DFT results

crystal  symmetry  case  functional  remark  result  expt.
TiWGe2  Pmm2  -  RPBE  -  DOS within ~0.2 eV of EF 0.427 states/eV per atom; Fermi velocity averaged over the Fermi surface 5.623 10⁵ m/s  -
rhombohedral Al2 Cd1 O6 Zn2  #160  -  GGA-PBE  -  electron band mass 0.28 m₀  -
orthorhombic Cu1 F4 Mn1  #65  -  PBE+U  -  a 6.716 Å; lattice parameter b 6.816 Å; c 3.308 Å  -
monoclinic B4 Co1 Pd3  #6  -  GGA-PBE  -  DOS within ~0.2 eV of EF 0.421 states/eV per atom  -
orthorhombic ordered Ta₀.₅Nb₀.₅P  #25  -  GGA-PBE  -  enthalpy of formation -1.00 eV atom⁻¹  -
hexagonal ordered W₀.₅Mo₀.₅SSe  #187  -  r2SCAN+D3(BJ)-ATM  -  minimum optical phonon frequency ω_min at the Γ point (imaginary modes negative) 23.46 1/cm  -
orthorhombic Ag1 Co1 Si2  #31  -  GGA-PBE  -  volume per atom 15.2 Å³/atom  -
MgAlCH  P4/mmm  -  SevenNet-0 (machine-learned potential)  doubtful: it relaxed to a cell whose proportions differ from the given one's by over 8%  enthalpy of formation -0.01 eV atom⁻¹  -
Cs2Se  P63/mmc  on the lattice of Cs2S  PBEsol+D3(BJ)  -  calculated smallest direct gap 2.375 eV  -
tetragonal As1 Ba1 Co2 P1  #107  -  SevenNet-0 (machine-learned potential)  -  elastic stiffness coefficient c44 31.02 GPa; VRH Poisson's ratio 0.337; polycrystalline longitudinal sound velocity 4.224 km s⁻¹; transverse acoustic velocity vT in polycrystalline form 2.096 km s⁻¹; θD from elastic constants 262.1 K  -
rhombohedral As2 In4 N1 P1  #160  -  PET-MAD-S 1.6 (machine-learned potential)  -  elastic stiffness coefficient c44 25.37 GPa; VRH Poisson's ratio 0.319; Vickers hardness predicted by an empirical model 4.296 GPa; polycrystalline longitudinal sound velocity 4.373 km s⁻¹; transverse acoustic velocity vT in polycrystalline form 2.253 km s⁻¹; θD from elastic constants 259.6 K  -
GeGa2Sb2Te7  P3m1  -  rev-vdW-DF2  -  crystallographic density Dx 6.369 g/cm3; ⟨dNN⟩ 2.922 Å; a 4.193 Å; c 23.10 Å; mean distance between the gallium site and the 6 closest atoms 2.920 Å  -
rhombohedral Sb  R-3m  -1.2% biaxial strain in the (0001) plane  GGA-PBEsol  -  E_strain 2.402 meV atom⁻¹; ⟨σ∥⟩ (tension positive) -1.015 GPa; Fermi velocity averaged over the Fermi surface 6.105 10⁵ m/s  -
tetragonal Ba1 Ge1 W1  #129  at the lattice parameters of BaMnGe  DFT-LDA  -  calculated energy gap 0.00 eV  -
HfSnSi2O8  I-4m2  on the lattice of HfGeSi2O8  r2SCAN meta-GGA  -  electron band mass 0.46 m₀  -
AlYO3  P3m1  at 6 GPa  GGA-PBEsol  -  a 3.303 Å; c 5.883 Å; crystallographic density Dx 4.896 g/cm3; ⟨dNN⟩ 1.971 Å; minimum first-shell distance around Y 2.182 Å; longest Y–X distance (X = first-shell neighbor) 2.233 Å  AlYO3 (perovskite, Pnma) at ambient pressure: density = 5.37 g/cm³ (single crystal)
tetragonal C1 N1 Nb2 W2  #99  -  GGA-PBEsol  -  ρ0 × λ (∥ c) 20.60 10⁻¹⁶ Ω m²  -
B2 RbI  -  at the lattice parameters of KI  MACE-MPA-0 (machine-learned potential)  without LO-TO splitting  highest Γ-point phonon frequency 70 1/cm  RbI (Fm-3m): highest zone-centre phonon = 76 cm⁻¹ (film, far-infrared transmission)
monoclinic Ag3 O4 P1  #15  (010) biaxial strain, ε = +2%  GGA-PBE  -  electron band mass 0.59 m₀  -
hexagonal Al1 B3 In2 N6  #174  -  rev-vdW-DF2  -  enthalpy of formation -0.49 eV atom⁻¹  -
tetragonal WSi₂  -  uniaxial strain ε = -1.2% along [001]  PET-MAD-S 1.6 (machine-learned potential)  -  minimum optical phonon frequency ω_min at the Γ point (imaginary modes negative) 272.1 1/cm  -
monoclinic Ge5 Sn7  #8  -  DFT-LDA  -  DOS within ~0.4 eV of EF 0.135 states/eV per atom  -
orthorhombic Ti1 W4  #69  (001) biaxial strain, ε = +1.6%  GGA-PBE  -  DOS within ~0.2 eV of EF 0.702 states/eV per atom; E_strain 11.64 meV atom⁻¹; ⟨σ∥⟩ (tension positive) 6.825 GPa  -
trigonal O2 Ti1  #152  uniaxial strain ε = -0.5% along [112̄0]  rigid-ion Morse (force field)  -  E_strain 0.097 meV atom⁻¹; applied uniaxial stress (σ > 0 for tension) -0.318 GPa  -
beta-Si₃N₄  #176  (0001) biaxial strain, ε = +1.6%  PET-OMAD-S (machine-learned potential)  -  volume per atom 10.8 Å³/atom  unstrained Si3N4 (P63/m): volume = 10.40 Å³/atom (295 K, diffraction)
monoclinic Ca2 Cr1 Ge1 O5  #8  -  r2SCAN meta-GGA  -  highest spin moment of any atom 3.720 μ_B  -
Cl4 Cu1 Mg1  -  2D slab  PBE+D3  -  highest spin moment of any atom 0.618 μ_B  -
cubic LaAlO3  Pm-3m  +1.5% biaxial strain in the (111) plane  PET-MAD-S 1.6 (machine-learned potential)  -  volume per atom 11.0 Å³/atom  unstrained LaAlO3 (Pm-3m): volume = 11.11 Å³/atom (diffraction)
cubic O2 Si1  #227  -  GGA-PBE  -  Voigt–Reuss–Hill shear modulus 53.42 GPa; Hill Young's modulus EH 142.8 GPa; elastic stiffness coefficient c11 183.9 GPa; elastic stiffness coefficient c12 126.2 GPa; elastic stiffness coefficient c44 80.58 GPa  O2 Si1 (amorphous, fused silica): shear modulus = 31.2 GPa (listed as c44 of the isotropic solid); O2 Si1 (amorphous, vitreous): Young's modulus = 73 GPa (298 K)
tetragonal B1 Co6 N1 Zn2  #123  -  AM05  -  magnetic moment per atom 0.25 μB per atom  -
ScCd2  Fd-3m  -  GGA-PBEsol  -  enthalpy of formation -0.20 eV atom⁻¹  -
tetragonal ordered Ta₀.₂₅Nb₀.₇₅Co₂  #115  (001) biaxial strain, ε = -2%  DFT-LDA  -  strain perpendicular to the (001) plane 2.055 %  -